Gd$_{5}$Sb$_{3}$ in P6$_{3}$/mcm, #193 | r²SCAN+rVV10 | total m$_{s}$ (with SOC) 38.58 μB per formula unit
La$_{3}$PS$_{2}$ in Immm, #71 | hybrid DFT (HSE06) | calculated energy band gap 0.0 eV
Nb$_{9}$Te$_{2}$S$_{3}$ in P2$_{1}$/m, #11 | DFT (r2SCAN) | S 3p orbital occupancy per atom 4.3 | centre of gravity of the occupied S 3p states with respect to the Fermi energy -5.79 eV
MgIn(BO$_{3}$)$_{2}$ in R-3, #148 | DFT (r2SCAN) | CIELAB lightness L* 33 | redness (a*) -3 | color parameter b* 10 | colour coordinate C* (CIELAB) 10
C$_{24}$H$_{16}$Cd$_{2}$N$_{14}$O$_{6}$ in P-1, #2 | r²SCAN+rVV10 shifted to the HSE06 gap | energy at which direct absorption first reaches 1 per micrometre 3.00 eV | calculated absorption onset energy minus bandgap 0.05 eV | energy at which direct absorption first reaches 10 per micrometre 3.16 eV | absorption coefficient at 589 nm from direct transitions 0.00 per μm | ideal solar conversion efficiency of a 0.5 micron thick PV cell without phonon-assisted absorption 4.2 %
Nb$_{2}$FeSi$_{3}$ in P6$_{3}$/mmc, #194 | hybrid DFT (HSE06) | calculated energy band gap 0.0 eV
MnFe in P4/mmm | DFT (r2SCAN) | Mn 3d orbital occupancy per atom 5.6 | centre of gravity of the occupied Mn 3d states with respect to the Fermi energy -3.21 eV | Fe 3d orbital occupancy per atom 6.8 | centre of gravity of the occupied Fe 3d states with respect to the Fermi energy -2.64 eV
Cs$_{2}$CeS$_{2}$Br$_{2}$ in I4/mmm, #139 | r²SCAN+rVV10 | E$_{form}$ -2.0 eV per atom
SmRuGe in Pnma | DFT (r2SCAN) (remark: metallic, and in good metals electrons carry most of the heat) | Pugh's ductility index (B/G) 2.43 | v$_{l}$ 4.54 km s⁻¹ | transverse speed of sound 2.34 km s⁻¹ | average elastic wave velocity v$_{m}$ 2.62 km s⁻¹ | T$_{Debye}$ 291 K | minimum phonon thermal conductivity 0.71 W m⁻¹ K⁻¹
Ca$_{2}$CuZn$_{4}$Ga$_{3}$ in P-4m2, #115 | DFT (r2SCAN) (remark: metallic, and in good metals electrons carry most of the heat) | Pugh's ductility index (B/G) 2.53 | v$_{l}$ 4.32 km s⁻¹ | transverse speed of sound 2.20 km s⁻¹ | average elastic wave velocity v$_{m}$ 2.47 km s⁻¹ | T$_{Debye}$ 278 K | minimum phonon thermal conductivity 0.70 W m⁻¹ K⁻¹
KCu2AsBr6 in R-3 | r²SCAN+rVV10 shifted to the HSE06 gap | energy at which direct absorption first reaches 1 per micrometre 3.00 eV | calculated absorption onset energy minus bandgap 0.09 eV | energy at which direct absorption first reaches 10 per micrometre 3.14 eV | absorption coefficient at 589 nm from direct transitions 0.00 per μm | ideal solar conversion efficiency of a 0.5 micron thick PV cell without phonon-assisted absorption 4.5 %
MgSnMoO$_{6}$ in P4$_{2}$nm, #102 | DFT (r2SCAN) | average QTAIM atomic volume of Mg 4.7 Å^3 | average QTAIM atomic volume of Sn 9.8 Å^3 | average QTAIM atomic volume of Mo 8.4 Å^3 | average QTAIM atomic volume of O 13.2 Å^3
YPd$_{6}$P$_{4}$ in P-6m2, #187 | DFT (r2SCAN) | yttrium electric field gradient (V$_{zz}$) -3.75 ×10²¹ V/m² | asymmetry parameter of the electric field gradient at Y 0.00
CaCO$_{3}$ in P-1, #2 | r²SCAN shifted to the HSE06 gap | long-wavelength index of refraction 1.63 | ion-clamped dielectric constant 2.66 | refractive index at 589 nm 1.65 | birefringence Δn at long wavelengths 0.184 | birefringence at a wavelength of 589 nm 0.192 | Abbe number V$_{d}$ 65 [experimental value: CaCO3 (R-3c): electronic permittivity 2.63 (in the basal plane, infrared reflectance); CaCO3 (calcite): refractive index 1.658 (at 589 nm, one index of a birefringent crystal); CaCO3 (calcite, R-3c): size of the birefringence 0.18 (at 589 nm)]
orthorhombic Zr$_{7}$Ni$_{10}$ in Cmce, #64 | DFT (r2SCAN) | zirconium 4d density of states at the Fermi energy per eV per zirconium atom 0.81 | nickel 3d density of states at the Fermi energy per eV per nickel atom 0.36
Cr$_{3}$SnS$_{8}$ in R-3m, #166 | DFT (r2SCAN) | site-resolved magnetic moment (Cr) 2.50 μB | site-resolved magnetic moment (Sn) 0.05 μB
YInSe$_{3}$ in P3m1, #156 | r²SCAN+rVV10 | calculated minimum direct energy gap 1.02 eV
MnHPO$_{3}$ in P2$_{1}$/c, #14 | r²SCAN+U | energy offset ΔE to the next same-spin valence band 0.05 eV
CsCuRhCl$_{6}$ in C2, #5 | r²SCAN+rVV10 shifted to the HSE06 gap | long-wavelength index of refraction 1.87 | ion-clamped dielectric constant 3.50 | refractive index at 589 nm 1.96 | birefringence Δn at long wavelengths 0.116 | birefringence at a wavelength of 589 nm 0.173 | energy at which direct absorption first reaches 1 per micrometre 2.48 eV
CuHgPu$_{2}$O$_{8}$ in P2/m, #10 | r²SCAN+U | max. atomic-sphere spin moment m$_{s}$ 1.85 μB
CuZn(SO$_{4}$)$_{2}$ in P2$_{1}$/c, #14 | r²SCAN+U | copper electric field gradient (V$_{zz}$) -17.4 ×10²¹ V/m² | asymmetry parameter of the electric field gradient at Cu 0.06 | modulus of the copper nuclear quadrupole coupling e²Qq/h 92.5 MHz | highest NQR transition frequency for Cu 46.3 MHz | zinc electric field gradient (V$_{zz}$) -3.65 ×10²¹ V/m² | asymmetry parameter of the electric field gradient at Zn 0.57
YTiO$_{3}$Br in C2/m, #12 | DFT (r2SCAN) | Br 4p orbital occupancy per atom 5.4 | occupied Br 4p band center relative to the valence band maximum -1.31 eV
BaAu$_{2}$Al$_{2}$ in C2/c, #15 | DFT (r2SCAN) | bulk modulus B 66 GPa
PbMgMn2Cl8 in P2/m | hybrid DFT (HSE06) | calculated minimum direct energy gap 4.77 eV | calculated band gap with SOC 4.17 eV
LiMgPdSn-type MnFeNiGa | DFT (r2SCAN) | atomic volume 12 Å3/atom
Ba5Mo2O10 in Cc | r²SCAN+U | Ba 5p orbital occupancy per atom 5.8 | occupied Ba 5p band center relative to the valence band maximum -12.25 eV | Mo 4d orbital occupancy per atom 3.5 | occupied Mo 4d band center relative to the valence band maximum -4.91 eV | O 2p orbital occupancy per atom 5.0 | occupied O 2p band center relative to the valence band maximum -3.31 eV
Na$_{2}$Cr$_{2}$O$_{7}$ in P-1, #2 | DFT (r2SCAN) | convex hull distance ΔE$_{hull}$ 0.0 meV per atom | atomisation energy per atom 4.59 eV per atom | density 2.79 g/cm³
BaUHfS$_{6}$ in P-31c, #163 | r²SCAN+rVV10 shifted to the HSE06 gap | calculated absorption onset energy minus bandgap 0.26 eV | energy at which direct absorption first reaches 10 per micrometre 2.86 eV | absorption coefficient at 589 nm from direct transitions 0.00 per μm | ideal solar conversion efficiency of a 0.5 micron thick PV cell without phonon-assisted absorption 11.4 %
Sn$_{4}$AsTe$_{7}$ in P-3m1, #164 | r²SCAN+rVV10 | ε$_{2}$^inter(0.5 eV) 64 | ε$_{2}$^inter(0.75 eV) 25 | ε$_{2}$^inter(1 eV) 14 | ε$_{2}$^inter(1.25 eV) 14 | ε$_{2}$^inter(1.5 eV) 23 | ε$_{2}$^inter(2 eV) 34
Tl$_{3}$Y$_{2}$BiS$_{6}$ in C2/m, #12 | r²SCAN+rVV10 | energy separation ΔE to the next valence band 0.96 eV
Pr$_{3}$GeO$_{5}$(PO$_{4}$) in P2$_{1}$/c, #14 | DFT (r2SCAN) | Pugh's ductility index (B/G) 2.01 | v$_{l}$ 5.66 km s⁻¹ | transverse speed of sound 3.09 km s⁻¹ | average elastic wave velocity v$_{m}$ 3.45 km s⁻¹ | T$_{Debye}$ 427 K | minimum phonon thermal conductivity 1.1 W m⁻¹ K⁻¹
Ti2Ir in I4/mmm | DFT (r2SCAN) | Ti 3d orbital occupancy per atom 2.9 | centre of gravity of the occupied Ti 3d states with respect to the Fermi energy -1.78 eV | Ir 5d orbital occupancy per atom 8.0 | centre of gravity of the occupied Ir 5d states with respect to the Fermi energy -3.68 eV